First-principles data

When TaWN2 (space group Pmm2) (+1.5% biaxial strain in the (001) plane) is calculated with r2SCAN meta-GGA, the calculated E_gap is 0.00 eV.

We ran DFT (PBEsol) on rutile vanadium dioxide (space group P42/mnm, #136) (remark: doubtful) and found that its D_calc is 4.804 g/cm³, its mean nearest-neighbour (NN) spacing is 1.897 Å, its unit cell dimension a is 4.571 Å, its c lattice constant is 2.744 Å and its mean bond length between the V site and its 6 nearest neighbours is 1.905 Å. When VO2 (P42/mnm) is measured, the density is 4.65 g/cm³ (C4 (rutile type)) and a = 4.53, c = 2.869 Å (rutile, tetragonal high-temperature phase).

When Pd2As (space group Cmc21, #36) (+0.75% biaxial strain in the (001) plane) is calculated with r2SCAN meta-GGA, the calculated E_gap is 0.00 eV. When unstrained Pd2As (Fe2P type (C22), P-62m) is measured, the band gap is 0 eV (a metal, no gap).

When MgZn5O6 (space group Cm) (-2.4% uniaxial strain along [100]) is calculated with DFT (PBE), the unit cell dimension a is 16.63 Å, the b-axis lattice constant is 3.323 Å, the c lattice constant is 5.302 Å, the D_calc is 5.070 g/cm³, the mean nearest-neighbour (NN) spacing is 1.989 Å and the shortest center-to-vertex distance in the Mg coordination polyhedron is 1.976 Å.

When manganese diselenide (space group Pa-3, #205) is calculated with SevenNet-l3i5 (machine-learned potential), the ΔEf is -0.32 eV atom⁻¹.

When MnV2P2O10 (space group Fdd2) is calculated with PBE+U, the ΔEf is -2.55 eV atom⁻¹.

When CaPd2As2 (space group I4/mmm, #139) is calculated with DFT-LDA, the density of states within about 0.2 eV of the Fermi energy is 0.368 states/eV per atom.

We ran r2SCAN meta-GGA on YLuAl2O6 (space group I-42m) and found that its ΔEf is -3.56 eV atom⁻¹.

We ran MACE-MPA-0 (machine-learned potential) on YAl3O6 (space group R3) (-1.2% uniaxial strain along [0001]) and found that its strain-induced change in total energy is 1.176 meV atom⁻¹ and its uniaxial stress σ (positive in tension) is -3.180 GPa.

We ran r2SCAN meta-GGA on beta-PtO2 (space group Pnnm) (+2.4% biaxial strain in the (001) plane) and found that its calculated E_gap is 0.78 eV. As measured, PtO2 (P-3m1) has a band gap of 1.3 eV (film, optical).

We ran WC on wurtzite CdS (space group P63mc) and found that its calculated E_gap is 1.07 eV. Experiment gives it a band gap of 2.4 eV (295 K).

We ran DFT (PBEsol) on KYF4 (space group R-3m) and found that its min. optical phonon freq. at Γ (imag. as negative) is 90.07 1/cm.

We ran r2SCAN meta-GGA on SiTeO4 (space group Cmmm, #65) and found that its calculated direct gap Eg,dir is 1.157 eV.

We ran r2SCAN meta-GGA on PbHg2SeTe2 (space group Imm2) and found that its D_calc is 7.027 g/cm³, its mean nearest-neighbour (NN) spacing is 2.826 Å, its unit cell dimension a is 4.617 Å, its b-axis lattice constant is 4.756 Å, its c lattice constant is 20.29 Å and its mean bond length between the Hg site and its 4 nearest neighbours is 2.819 Å.

When TiGeO4 (space group P21/c, #14) (-4.5% uniaxial strain along [100]) is calculated with DFT (PBEsol), the average volume per atom is 9.7 Å3/atom.

We ran DFT (PBE) on titanium nitride (-0.5% uniaxial strain along [001]) and found that its density of states within about 0.2 eV of the Fermi energy is 0.395 states/eV per atom and its mean Fermi velocity ⟨vF⟩ is 7.417 10⁵ m/s.

We ran DFT (PBEsol) on NiCu2Zn (space group P4/mmm, #123) (at 12 GPa) and found that its calculated E_gap is 0.00 eV.

When ScInAl2As4 (space group P3m1, #156) (-1.5% biaxial strain in the (0001) plane) is calculated with DFT-LDA, the electron effective mass is 1.06 m₀.

We ran DFT-LDA on ordered Ga0.5Al0.5P (space group Cm, #8) and found that its average volume per atom is 19.9 Å3/atom.

When delafossite PdCoO2 (-1.5% uniaxial strain along [11-20]) is calculated with DFT (PBEsol), the mean Fermi velocity ⟨vF⟩ is 4.844 10⁵ m/s, the strain-induced change in total energy is 2.070 meV atom⁻¹ and the uniaxial stress σ (positive in tension) is -4.179 GPa.

When ordered InSe0.5S0.5 (space group P-6m2, #187) is calculated with PET-OMAD-S+D3(BJ) (machine-learned potential), the shear modulus (VRH average) is 18.45 GPa, the Young's modulus (Voigt–Reuss–Hill average) is 47.67 GPa, the second-order elastic constant C11 is 73.65 GPa, the second-order elastic constant C12 is 30.84 GPa, the second-order elastic constant C13 is 19.25 GPa and the second-order elastic constant C33 is 61.47 GPa.

When potassium hydrogen difluoride (space group I4/mcm, #140) (+0.75% uniaxial strain along [100]) is calculated with DFT-LDA, the strain-induced change in total energy is 0.024 meV atom⁻¹ and the uniaxial stress σ (positive in tension) is 0.352 GPa.

When orthorhombic platinum silicide (-0.75% biaxial strain in the (010) plane) is calculated with r2SCAN meta-GGA, the average volume per atom is 15.0 Å3/atom. When unstrained PtSi (Pnma) is measured, the volume is 14.79 Å³/atom (diffraction).

We ran PBE+D3(BJ) on Sn2PtSe6 (space group P-3m1, #164) (+1.2% uniaxial strain along [11-20]) and found that its average transverse strain is -0.514 %.